Calculations on SrZrCo2 in P4/mmm, #123 with MACE-MPA-0 (machine-learned potential) yield a lowest Γ-point phonon frequency excluding acoustic modes (imaginary reported as negative) of 69.34 cm⁻¹.

Calculations on MnGa in Cmcm, #63 (strained +3.6% in shear between [100] and [010]) with HSE06 yield a total magnetic moment per atom of 1.92 Bohr magnetons per atom.

Calculations on Cu2CdI4 in I-42m with GFN1-xTB (tight binding) yield a CBM effective mass of 0.33 m_0.

With r2SCAN, we obtain for Ba5SSe4 in Immm (remark: without LO-TO splitting) a top zone-centre optical mode of 194 cm⁻¹.

Calculations on B2 CoFe in Pm-3m (-2% biaxial strain in the (111) plane) with PET-OMat-S (machine-learned potential) yield an average volume per atom of 11.2 Å3/atom. Experimentally, unstrained CoFe (Pm-3m) has a volume of 11.66 Å³/atom (diffraction).

With r2SCAN, we obtain for Pt3CdAg in P2/m, #10 a B0 of 191 GPa.

With LDA, we obtain for La2TeH4 in R-3m a hole effective mass mh* harmonically averaged over directions of 0.657 m_0.

Calculations on TaMo2 in P4/mmm, #123 with PBEsol yield an elastic stiffness constant C33 of 445.9 GPa, an elastic stiffness constant C44 of 90.56 GPa, a Drude ħω_p (rms average over x, y and z) of 7.368 eV, an ωp (basal plane) of 7.504 eV, a free-carrier plasma energy in the c direction of 7.090 eV and a directionally averaged resistivity–mean free path product of 7.653 10⁻¹⁶ Ω m².

Calculations on ScInAlN3 in P3m1, #156 ((0001) biaxial strain, ε = +1%) with PBEsol yield a computed VBM–CBM gap of 1.66 eV.

Calculations on GdAgGa2Al in I-4m2, #119 with r2SCAN yield an elastic stiffness constant C13 of 58.05 GPa, an elastic stiffness constant C33 of 175.5 GPa, an elastic stiffness constant C44 of 62.62 GPa, a max. atomic spin moment ms of 7.131 μ_B, a νH of 0.242 and an isotropic aggregate VP of 4.671 km/s.

With PBEsol, we obtain for Rb2O in P4_2/mnm, #136 (remark: without LO-TO splitting) a top zone-centre optical mode of 255 cm⁻¹.

With r2SCAN, we obtain for Zr3NbV4Ge4 in I4mm, #107 a theoretical density of 7.248 g cm⁻³, a mean nearest-neighbour (NN) spacing of 2.629 Å, a unit-cell parameter a of 5.203 Å, a unit-cell edge length c of 14.57 Å and a mean bond length between the Nb site and its 5 nearest neighbours of 2.745 Å.